Computed values

With PBEsol, we obtain for Ta4NbN5 [P-6m2] a bulk modulus B0 of 359 GPa. Calculations on ordered Mg0.25Zn0.75O [Amm2, No. 38] (biaxially strained by -2.4% in the (010) plane) with rigid-ion Morse (force field) yield a strain energy Es of 9.807 meV atom⁻¹ and a mean biaxial stress (tension positive) of -5.434 GPa. Calculations on Ga7P6As [Cm, No. 8] with GFN1-xTB (tight binding) yield a Debye temperature ΘD from the average sound velocity of 358.5 K. Calculations on ordered SnS0.5Te0.5 [R-3m, No. 166] with PET-OMAD-S (machine-learned potential) yield a single-crystal elastic constant C44 of 45.11 GPa, a Poisson's ratio (Hill) of 0.297, a longitudinal sound speed in the polycrystalline material of 3.724 km s⁻¹, a S-wave velocity of the polycrystalline material of 1.999 km s⁻¹ and a Debye temperature ΘD from the average sound velocity of 221.2 K. Calculations on In3Sn intermetallic [Cm, No. 8] with PBEsol yield a mean distance between the indium site and the 7 closest atoms of 3.089 Å. With MACE-MPA-0 (machine-learned potential), we obtain for alpha′-Ag3In (+3% [001] uniaxial strain) (remark: without LO-TO splitting) a highest Γ-point phonon frequency of 132 cm-1. Calculations on MoSSe [P6_3mc, No. 186] with PBE+D3(BJ) yield an average volume per atom of 18.4 Å3/atom. With r2SCAN, we obtain for CsCl-type YZn an average volume per atom of 22.6 Å3/atom. Measurements on YZn (Pm-3m) find a volume of 22.56 Å³/atom (diffraction). With r2SCAN, we obtain for LaIn2 intermetallic [Imma, No. 74] a crystal density of 7.165 g/cm³, an average nearest-neighbor distance ⟨dNN⟩ of 3.097 Å, a lattice parameter a of 4.779 Å, a b lattice parameter of 7.736 Å, a lattice parameter c of 9.242 Å and a mean distance between the indium site and the 4 closest atoms of 2.986 Å. With PBE, we obtain for TiN (titanium nitride) an average volume per atom of 9.6 Å3/atom. When it is measured, the volume is 9.49 Å³/atom (diffraction). Calculations on ordered Sn0.5Ge0.5 [I-4m2, No. 119] ((110) biaxial strain, ε∥ = +1%, ε⊥ = 0) with LDA (VWN) yield a D(E) averaged from about 0.2 eV below to about 0.2 eV above EF of 0.474 states/eV per atom and an average vF of 11.84 10⁵ m/s. Calculations on Hf2ZrTiO8 (hafnium zirconium titanium oxide) [Amm2, No. 38] with TPSS (remark: doubtful: it includes the strain energy of another functional's geometry) yield a ΔEf of -3.37 eV atom⁻¹.